Simulation summary

crystal; space group; system; theory; result; expt.
C24H16S2; P21/c; under an applied pressure of 1 GPa; HSE06+D3; theoretical minimum direct energy gap 2.531 eV; -
palmierite-type V2Sr3O8; -; +1.5% strain along [1-100], no Poisson relaxation; HSE; theoretical minimum direct energy gap 5.407 eV; unstrained V2Sr3O8 (R-3m): band gap 3.45 eV (powder, 295 K, UV-visible diffuse reflectance)
Ga3AlAg4Se8; C2; -; N12-SX; theoretical minimum direct energy gap 1.577 eV; -
HgCaRb2F6; Fm-3m; -; GW (G0W0 from HSE06); theoretical minimum direct energy gap 7.811 eV; -
BiInKCs; R3m; under an applied pressure of 2 GPa; LAK; theoretical minimum direct energy gap 0.869 eV; -
HfTiGe2O8; Imm2; +1.5% biaxial strain in the (001) plane, other dimensions held; HSE; "theoretical minimum direct energy gap 3.373 eV; average in-plane stress (tensile positive) 6.721 GPa"; -
Ge2H6O2Te; Cmcm; -; HSE06+D3; theoretical minimum direct energy gap 3.586 eV; -
Na2Al2As3; P21/c; -; HISS; theoretical minimum direct energy gap 2.186 eV; -